* perovskite potassium trifluorozincate in Pm3̄m, #221, at the r2SCAN geometry: r²SCAN with independent particles and r²SCAN's gap, at long wavelengths index of refraction 1.52, birefringence 0.000 [experiment: refractive index = 1.53 (at 589 nm)]
* trirutile-type magnesium tantalate: HSE06+D3 (remark: of the electrons alone, at long wavelengths) index of refraction 2.09, birefringence 0.0920 [experiment: refractive index = 2.07 (in the basal plane, direct focusing in a polarizing microscope)]
* tetragonal barium peroxide in I4/mmm, #139: PBE0 (remark: of the electrons alone, at long wavelengths) index of refraction 1.79, birefringence 0.0633 [experiment: refractive index = 1.85 (at 589 nm, greatest principal value)]
* geikielite (magnesium metatitanate) in R3̄, #148: HSEsol (remark: of the electrons alone, at long wavelengths) index of refraction 2.03, birefringence 0.232 [experiment: refractive index = 2.19 (geikielite (hexagonal), mean index)]
* bixbyite indium(III) oxide: r²SCANh (remark: of the electrons alone, at long wavelengths) index of refraction 2.02, birefringence 0.000 [experiment: refractive index = 2.0778 (at 643.8 nm, minimum-deviation prism)]
* barium magnesium fluoride in Cmc2₁, #36: BLYP (remark: of the electrons alone, at long wavelengths) index of refraction 1.49, birefringence 0.0322 [experiment: refractive index = 1.4674 (single crystal, greatest principal value)]
* paraelectric antimony sulfide iodide in Pnma, #62: r²SCAN0 (remark: of the electrons alone, at long wavelengths) index of refraction 2.72, birefringence 0.977 [experiment: SbSI (phase not stated): refractive index = 3.8 (single crystal, greatest principal value, typical value)]
* delafossite cuprous aluminate in R3̄m, #166, at the r2SCAN+rVV10 geometry: DFT-r2SCAN (remark: of the electrons alone, at long wavelengths) index of refraction 2.30, birefringence 0.364
* barite-type lead(II) sulfate, at the r2SCAN+rVV10 geometry: DFT-r2SCAN (remark: of the electrons alone, at long wavelengths) index of refraction 1.89, birefringence 0.0176 [experiment: refractive index = 1.88 (anglesite, at 589 nm, single value), size of the birefringence = 0.017 (anglesite, at 589 nm, gamma minus alpha)]
* columbite-type magnesium niobate: DFT (LDA) (remark: of the electrons alone, at long wavelengths) index of refraction 2.23, birefringence 0.223
* Sr2YNbO6 in P21/c: DFT-r2SCAN (remark: of the electrons alone, at long wavelengths) index of refraction 2.05, birefringence 0.0106
* rock salt barium sulphide: RPBE (remark: of the electrons alone, at long wavelengths) index of refraction 2.13, birefringence 0.000 [experiment: refractive index = 2.155 (at 589 nm)]